Computed values

crystal; space group; experiment; theory; cell volume per atom [A^3/atom]
ordered Mg2Si0.5Ge0.5; No. 123; -; r²SCAN; 21.3
ZrGeTe; No. 129; volume = 21.42 Å³/atom (diffraction); r²SCAN; 21.9
epsilon-InSe; -; -; PBE+D3(BJ); 29.3
ordered GeTe0.5Se0.5; No. 26; -; rev-vdW-DF2; 26.1
B1 AlN; -; AlN (P63mc): volume = 10.43 Å³/atom (diffraction); MEAM (force field); 8.6
orthorhombic K3SbS4; -; volume = 29.12 Å³/atom (diffraction); PET-OMat-S+D3(BJ) (machine-learned potential); 28.2
PbZn3LaSi; No. 194; -; GGA-PBEsol; 20.5
CoFe2; No. 67; -; GGA-PBE; 11.5
PbCdNi2; No. 187; -; PET-OMat-S (machine-learned potential); 18.1
C54 TiSi2; No. 70; volume = 14.14 Å³/atom (diffraction); GGA-PBEsol; 13.8
Y2Be3As4; No. 187; -; rSCAN; 21.8
zinc-blende HgTe; -; volume = 34.01 Å³/atom (diffraction); PBE+D4; 35.7
ordered CoGa0.5Al0.5; No. 123; -; SevenNet-l3i5 (machine-learned potential); 11.8
ordered Sn0.5Si0.5O2; No. 109; -; SevenNet-0 (machine-learned potential); 10.3
Fe3Ge2; No. 187; -; GGA-PBEsol; 13.0
ordered Ge0.5Si0.5O2; No. 47; -; GGA-PBEsol; 8.6
Al2NP; No. 156; -; DFT-LDA; 14.6
Mg6Zn5In; Imm2; -; PET-MAD-S 1.6 (machine-learned potential); 19.2
ZrTaN; No. 157; -; GGA-PBEsol; 14.2
Y2O3; No. 167; Y2O3 (Ia-3): volume = 14.87 Å³/atom (diffraction); GGA-PBEsol; 14.3
zinc-blende ZnS; -; volume = 19.84 Å³/atom (diffraction); r²SCAN; 19.6
Al5Ni2CoRh2; No. 12; -; PET-OMat-S (machine-learned potential); 12.6
PtSn2SSe5; No. 8; -; SevenNet-l3i5+D3(BJ) (machine-learned potential); 23.3
ZnCd2Pt; No. 123; -; PET-MAD-S 1.6 (machine-learned potential); 17.4
face-centered cubic Co; -; volume = 11.17 Å³/atom (diffraction); MEAM (force field); 11.1
Nb6CN2; No. 162; -; PET-OMat-S (machine-learned potential); 14.0
W2CrMoO12; Imm2; -; vdW-DF-cx; 13.8
1T'-MoTe2; -; MoTe2 (P63/mmc): volume = 24.96 Å³/atom (diffraction); r²SCAN+D3(BJ); 25.6
CoLiCs2F6; No. 166; -; MACE-MPA-0 (machine-learned potential); 17.4
VGaC2; No. 186; -; GGA-PBE; 12.5
In4Ga2Se5S; Cm; -; PBE+D3(BJ); 27.0
MoSeTe; No. 186; -; PBE+D3(BJ); 21.7